With the RPA on the volume (on r²SCAN's orbitals), we obtain for BaTe2Tl2 (space group #166) a V_RPA of 38.64 Å3/atom.
With the RPA on the volume (on PBEsol's orbitals), we obtain for Cl6InNa3 (space group #163) a V_RPA of 25.25 Å3/atom.
Calculations on HHfPd (space group #129) with the RPA on the volume (on r²SCAN's orbitals) yield a V_RPA of 12.54 Å3/atom.
With the RPA on the volume (on r²SCAN's orbitals), we obtain for C2NbTa (space group #166) a V_RPA of 11.08 Å3/atom.
Calculations on Pt5Th3 (space group #189) with the RPA on the volume (on r²SCAN's orbitals) yield a V_RPA of 21.90 Å3/atom.
With the RPA on the volume (on PBEsol's orbitals), we obtain for monoclinic NaSbS2 (space group C2/c) a V_RPA of 23.61 Å3/atom. Experimentally, NaSbS2 (P-1) has a volume of 23.95 Å³/atom (diffraction).
With the RPA on the volume (on PBEsol's orbitals), we obtain for Na2O7Si2Zn2 (space group #20) a V_RPA of 12.44 Å3/atom.
With the RPA on the volume (on r²SCAN's orbitals), we obtain for LiHP2O6 (space group C2/c) a V_RPA of 11.58 Å3/atom.